Calculated properties

WMoSn (space group I4/mmm), under biaxial strain of +0.5% in the (001) plane; WC; electronic DOS in a window of about ±0.2 eV centered on the Fermi energy: 0.360 states/eV per atom
rock-salt HfC (space group Fm-3m); SCAN; computed bandgap: 0.0 eV
AgZn2GaS4 (space group I-42m); vdW-DF3-opt2; electron effective mass: 0.15 m_0
CsMg2Cd2P3 (space group P4mm); GGA-PBEsol (remark: doubtful: two programs disagree under PBEsol); electron effective mass: 0.30 m_0
YZn4Ag (space group F-43m); LDA; average volume per atom: 15 A^3/atom
K3InCl6 (space group R-3); HSE; average volume per atom: 32 A^3/atom; vs experimental value: K3InCl6 (P21/c): volume = 27.65 Å³/atom (295 K, diffraction)
Ta4Nb4CoRu (space group Cmmm); r²SCAN; D_calc: 12.40 g/cc; average nearest-neighbor distance ⟨d_NN⟩: 2.764 Å; a-axis lattice constant: 4.556 Å; lattice parameter b: 16.21 Å; c-axis lattice parameter: 4.554 Å; mean separation ⟨d⟩ between ruthenium and its 8 closest neighbors: 2.746 Å
ZnAl4As4S (space group R3m); GAM; direction-averaged hole mass m_h (harmonic mean): 0.284 m_0
In3AsSb2 (space group I-4m2); LAK; computed minimum direct band gap: 0.185 eV
TaNiSi (space group P-6m2); WC (remark: doubtful: it includes the strain energy of another functional's geometry); E_f: -0.6 eV per atom
Al4NPAs2 (space group P-42m), -2% biaxial strain in the (001) plane; HSE; a-axis lattice constant: 5.171 Å; c-axis lattice parameter: 5.382 Å; D_calc: 3.494 g/cc; average nearest-neighbor distance ⟨d_NN⟩: 2.134 Å; shortest bond length from N to its first coordination sphere: 1.987 Å; largest N–ligand distance in the first coordination shell: 1.987 Å
Fe3Co4Ge (space group P4/mmm), at a pressure of 8 GPa; r²SCAN (remark: without LO-TO splitting); top zone-centre optical mode: 327 1/cm